Q: What does r²SCAN give for NaO6SbW (space group Pc, #7)?
A: The theoretical density is 6.44 g/cm³ and the cohesive energy per atom is 5.16 eV atom⁻¹.

Q: What does r2SCAN+D4 give for Si2I5 (space group P-1)?
A: The theoretical density is 3.96 g/cm³ and the energy relative to competing phases is 14 meV per atom.

Task: estimate the r2SCAN+rVV10 result for BrCsF2Tl2 (space group P-3m1, #164).
Answer: atomic volume 26.9 Å^3/atom

Q: What does r2SCAN+D3 give for Se3Zr (space group P2_1/m, #11)?
A: The net magnetic moment μ is 0.00 μB/atom.

Task: estimate the r²SCAN result for CsF6HfTl (space group P-3, #147).
Answer: atomic volume 18.5 Å^3/atom

Task: estimate the r2SCAN+rVV10 result for F3KMn (space group I4/mcm, #140).
Answer: ΔHf -3.03 eV atom⁻¹

Task: estimate the PBE result for Fe2Ge2Mg (space group I4/mmm, #139).
Answer: net magnetic moment μ 0.70 μB/atom

Task: estimate the PBE result for O8P2Pb3 (space group C2, #5).
Answer: atomic volume 15.6 Å^3/atom
Measurements on O8P2Pb3 (C2/c) find a volume of 13.93 Å³/atom (diffraction).

Task: estimate the r²SCAN result for LaPbRh (space group P-62m, #189).
Answer: bulk modulus 93 GPa

Q: What does HSE06 give for F6PbTh (space group P-62c, #190)?
A: The calculated minimum direct band gap is 6.32 eV.

Task: estimate the r²SCAN result for RuTcZr2 (space group Fm-3m, #225).
Answer: atomic volume 17.4 Å^3/atom

Q: What does r²SCAN give for AsF6Li (space group R-3m, #166)?
A: The net magnetic moment μ is 0.00 μB/atom.

Task: estimate the a test of r2SCAN+U's magnetic order (no splitting calculated) result for CrF6LiPd (space group P4_2nm, #102).
Answer: average altermagnetic spin splitting (HSE06) 0.000 eV

Q: What does r²SCAN give for Ca2La6O9 (space group P-3m1, #164)?
A: The ΔHf is -3.21 eV atom⁻¹.

Q: What does PBE give for AuCs (space group Cmcm, #63)?
A: The atomic volume is 42.1 Å^3/atom.
In experiments on AuCs (Pm-3m), the volume is 38.71 Å³/atom (diffraction).

Q: What does r²SCAN give for KNiPO4·H2O (space group Pmn21)?
A: The maximum local moment m_max is 1.67 Bohr magnetons, the saturation magnetic polarisation Js is 0.00 T and the min(E_non-FM) − EFM is -4 meV per magnetic atom.

Task: estimate the r2SCAN+U result for CaLaO6V2 (space group P-1, #2).
Answer: atomic volume 11.5 Å^3/atom

Task: estimate the r2SCAN+rVV10 result for Al2Mn2Pt (space group C2/m, #12).
Answer: theoretical density 8.49 g/cm³, energy relative to competing phases 87 meV per atom, cohesive energy per atom 4.64 eV atom⁻¹ and total density of states (TDOS) at EF 0.40 per eV per atom

Q: What does HSE06 give for PtIBr (space group Pc)?
A: The calculated minimum direct band gap is 1.95 eV and the bandgap calculated with spin–orbit coupling (SOC) is 1.56 eV.

Q: What does r²SCAN give for Ca2O6TeZr (space group P2_1, #4)?
A: The net magnetic moment μ is 0.00 μB/atom.

Task: estimate the PBE result for B4CuSc (space group Cmmm, #65).
Answer: shear modulus G 104 GPa and Young's modulus E 265 GPa

Task: estimate the r²SCAN result for CInZr3 (space group Pm-3m, #221).
Answer: atomic volume 19.1 Å^3/atom

Task: estimate the r²SCAN result for As5In2RbSn2 (space group P-4m2, #115).
Answer: ΔHf -0.26 eV atom⁻¹

Task: estimate the rev-vdW-DF2 result for ClTi2 (space group P-3m1, #164).
Answer: theoretical density 4.02 g/cm³, energy relative to competing phases 89 meV per atom and total density of states (TDOS) at EF 1.02 per eV per atom

Q: What does r2SCAN+U give for Ni5O18P4Tl6 (space group P-1, #2) (remark: the magnetic order is undecided)?
A: The maximum local moment m_max is 1.72 Bohr magnetons, the saturation magnetic polarisation Js is 0.05 T and the min(E_non-FM) − EFM is -3 meV per magnetic atom.

Q: What does r²SCAN give for PdZn2Zr (space group Cmcm, #63)?
A: The shear modulus G is 24 GPa and the Young's modulus E is 67 GPa.

Q: What does r²SCAN give for CuRbS2Zn (space group I4/m, #87)?
A: The ΔHf is -0.87 eV atom⁻¹.

Q: What does r2SCAN+U give for CrO2Tl (space group R-3m, #166)?
A: The maximum local moment m_max is 2.48 Bohr magnetons, the saturation magnetic polarisation Js is 0.65 T, the magnitude of the spin polarisation of the Fermi-level density of states is 70 % and the min(E_non-FM) − EFM is 6 meV per magnetic atom.

Q: What does PBE give for Ca2MnO6Sb (space group P2_1/c, #14)?
A: The ΔHf is -2.17 eV atom⁻¹.

Task: estimate the r²SCAN result for Cs2BaGe4 (space group R3m).
Answer: theoretical density 4.54 g/cm³, energy relative to competing phases 60 meV per atom and cohesive energy per atom 3.09 eV atom⁻¹

Q: What does r2SCAN+rVV10 give for AuCs6SbTe (space group P-6, #174)?
A: The ΔHf is -0.72 eV atom⁻¹.

Task: estimate the r²SCAN result for CaO6Re2Sr (space group P2_1/m, #11).
Answer: ΔHf -2.30 eV atom⁻¹